Computed values

SrPbSn2O6 (Imm2) was studied in HSE, where its cell length a equals 5.738 Å, its lattice parameter b equals 8.055 Å, its lattice parameter c equals 5.786 Å, its D_calc equals 7.803 g/cm³ and its mean distance to the closest neighbouring atom equals 2.151 Å.
Within GGA-PBEsol, In2AlPSb2 (I-4m2, #119) is found to have a bulk modulus K of 53 GPa.
Within r²SCAN, HfRuIrAl (F-43m, #216) is found to have a mean atomic volume of 15 Å³/atom.
NiAu8 (I4/mmm, #139) was studied in PET-OMat-S (machine-learned potential), where its shear modulus (VRH average) equals 13.43 GPa, its polycrystalline Young's modulus (Hill) equals 39.04 GPa, its second-order elastic constant C11 equals 151.6 GPa, its second-order elastic constant C12 equals 125.7 GPa, its second-order elastic constant C13 equals 138.1 GPa and its second-order elastic constant C33 equals 147.4 GPa.
NiAlSb (F-43m) was studied in HSE, where its bulk modulus K equals 115 GPa.
Within HSE, CdSnS2 (C2/m, #12) is found to have a mean atomic volume of 22 Å³/atom.
Within rVV10, WZrS2Se2 (P3m1) (-0.8% biaxial strain in the (0001) plane) (remark: without LO-TO splitting) is found to have a maximum zone-center phonon frequency (no LO-TO splitting) of 369 1/cm.
TiGe (P4/mmm, #123) was studied in OFR2 (remark: doubtful), where its Fermi velocity averaged over the Fermi surface equals 3.924 10⁵ m/s.
Ti2Mg (I4/mmm, #139) was studied in RPA@r2SCAN, where its formation energy from the elements equals 0.0 eV atom⁻¹.
ZrNi2P2 (P-3m1, #164) was studied in PBEsol+DMFT, where its largest persistent d-electron local moment in the paramagnet equals 0.088 μB, its maximum equal-time d-shell moment equals 1.006 μB and its effective mass enhancement equals 1.224.
Within CHGNet 0.3.0 (machine-learned potential), wurtzite cadmium(II) telluride (P6_3mc, #186) is found to have a mean atomic volume of 37 Å³/atom. In the lab, CdTe (F-43m) shows a volume of 34.01 Å³/atom (diffraction).
TiMoS2Te2 (P-6m2) was studied in HLE17, where its electronic density of states near the Fermi level (within about 0.2 eV) equals 0.665 states/eV per atom and its maximum local spin moment equals 0.197 μB.
tetragonal silver indium disulfide (-4.5% (001) biaxial strain, out-of-plane dimension fixed) was studied in B3PW91, where its computed lowest direct band-gap energy E_dir equals 1.892 eV. In the lab, unstrained AgInS2 (chalcopyrite, I-42d) shows a band gap of 1.91 eV (300 K, direct, unpolarised light, photoconductivity).
YAu2In2 (I4/mmm, #139) was studied in vdW-DF3-opt2, where its formation energy from the elements equals -0.5 eV atom⁻¹.
Within DFT-LDA, Zr2CO (R-3m, #166) (at a pressure of 6 GPa) is found to have an electronic density of states near the Fermi level (within about 0.2 eV) of 0.287 states/eV per atom and a Fermi velocity averaged over the Fermi surface of 7.077 10⁵ m/s.
Within GGA-PBEsol, Sn2Ge3S2Se3 (R3m) (remark: doubtful: it relaxed to a cell whose proportions differ from the given one's by over 8%) is found to have a lowest zone-centre optic mode frequency (negative when imaginary) of 19.25 1/cm.